First-principles data

[DFT (PBEsol)] InGeP (R3m): cell volume per atom = 21.9 Å³ per atom
[r2SCAN meta-GGA] Sn₂GeSe₆, 2D form, +1% biaxial strain in its plane: electron affinity χ = 5.54 eV
[r2SCAN meta-GGA] In₃NAs₂ (Imm2): a = 4.041 Å, length of lattice vector b = 12.26 Å, unit-cell parameter c = 5.680 Å, ρ_calc = 5.998 g/cm^3, average nearest-neighbour interatomic distance = 2.338 Å
[r2SCAN meta-GGA] RbBrCl2 (R-3m), -1% biaxial strain in the (0001) plane: strain energy = 0.942 meV atom⁻¹, average in-plane normal stress (+ tensile, − compressive) = -0.356 GPa
[r2SCAN meta-GGA] KCO₂H (Cmcm): effective mass of electrons = 2.01 m0
[PBEsol+DMFT] MoSn₂S₂Se₄ (P3m1), at 3 GPa: maximum long-time d-shell magnetic moment in the paramagnetic phase = 0.374 Bohr magnetons, largest instantaneous d-electron local moment = 1.915 Bohr magnetons, effective mass enhancement = 1.312
[DFT (PBEsol)] MnZnS₂ (P3m1), spins ferromagnetic: formation energy per atom = -0.60 eV/atom
[MS-B86bl] W₃Ag₂Ni (P4/mmm): formation energy per atom = 0.48 eV/atom
[r2SCAN meta-GGA] Lu2NiIrAl4 (Amm2): cell volume per atom = 17.5 Å³ per atom
[DFT (PBEsol)] Mn3PtNi4 (I4/mmm): formation energy per atom = -0.05 eV/atom
[r2SCAN meta-GGA] Ag2S (Cmcm): incompressibility = 35 GPa
[DFT-LDA] Li7Cu (Cmmm), +4.5% shear strain between [010] and [100]: electronic density of states near the Fermi level (within about 0.2 eV) = 0.393 states/eV per atom, strain energy = 1.774 meV atom⁻¹, shear component of the stress tensor = 0.792 GPa
[r2SCAN+D3(BJ)] C₄H₅N₃O₂ (P1), +2% uniaxial strain along [010], other dimensions held: harmonic mean of the directional hole effective masses = 1.607 m0, strain energy = 0.382 meV atom⁻¹, uniaxial stress (tension positive) = 0.634 GPa
[N12-SX] Pb₂Sb₂S₃Po₂ (P3̄m1): computed E_gap = 0.50 eV
[DFT-LDA] HgMgSeTe (R3m): cell volume per atom = 29.7 Å³ per atom
[SevenNet-l3i5 (machine-learned potential)] In₃Al₂P₄Sb (R3m): formation energy per atom = -0.27 eV/atom
[DFT (PBEsol)] SrMnGa (P4/nmm): incompressibility = 34 GPa
[r2SCAN+SOC] WMoPAs₃ (Cm): electronic density of states near the Fermi level (within about 0.2 eV) = 0.280 states/eV per atom
[r2SCAN0] Si₃GeC₄ (Amm2), at 12 GPa: computed Eg^dir = 4.571 eV
[HSE06 hybrid DFT] Pb₂CdSnSe₄ (P3m1), on the lattice of Pb2CdZnSe4: average nearest-neighbour interatomic distance = 2.722 Å, mean distance d_avg of the 4 nearest atoms from the Sn site = 2.828 Å
[r2SCAN meta-GGA] Ti₄InAs₃ (P6₃/mmc): cell volume per atom = 18.4 Å³ per atom
[HSE06 hybrid DFT] PdSe₂ (C2/m): computed E_gap = 0.00 eV; vs experimental value: PdSe2 (layered pentagonal, Pbca): band gap 0.5 eV (optical transmission and reflection)
[r2SCAN meta-GGA] Zn₂OS (Pmmn): effective mass of electrons = 0.25 m0
[MACE-MPA-0 (machine-learned potential)] FeCoNi₂B₄ (Pm): lowest q = 0 optical phonon frequency ν_opt (minus sign if imaginary) = 157.1 1/cm
[HSE06 hybrid DFT] Ti₃MnS₆ (R3̄) (remark: doubtful: it includes the strain energy of another functional's geometry): formation energy per atom = -1.37 eV/atom
[r2SCAN meta-GGA] MoW6Al (P4/mmm): electronic density of states near the Fermi level (within about 0.2 eV) = 0.540 states/eV per atom
[r2SCAN-L] ZnSe (P6₃/mmc): cell volume per atom = 19.2 Å³ per atom; vs experimental value: ZnSe (F-43m): volume 22.55 Å³/atom (diffraction)
[SevenNet-l3i5 (machine-learned potential)] Au₄Cu₃ (Immm): isotropic shear modulus μ (Hill approximation) = 27.47 GPa, Young's modulus (Voigt–Reuss–Hill average) = 77.09 GPa, VRH Poisson's ratio = 0.403, longitudinal sound speed in the polycrystalline material = 3.362 km/s, polycrystalline shear wave velocity = 1.355 km/s, Debye temperature from elastic wave velocities = 183.2 K
[r2SCAN meta-GGA] AgGaSe₂ (P3m1): formation energy per atom = -0.38 eV/atom; vs experimental value: AgGaSe2 (I-42d): formation enthalpy -239.4 kJ/mol (298 K, EMF)
[HSE06 hybrid DFT] KLuTe₂ (P6₃/mmc): formation energy per atom = -1.55 eV/atom
[SevenNet-0 (machine-learned potential)] ZrNiSi₂ (Pmn2₁): formation energy per atom = -0.65 eV/atom
[rSCAN] Ta₅Mo₂ (R3̄m): electronic density of states near the Fermi level (within about 0.2 eV) = 0.944 states/eV per atom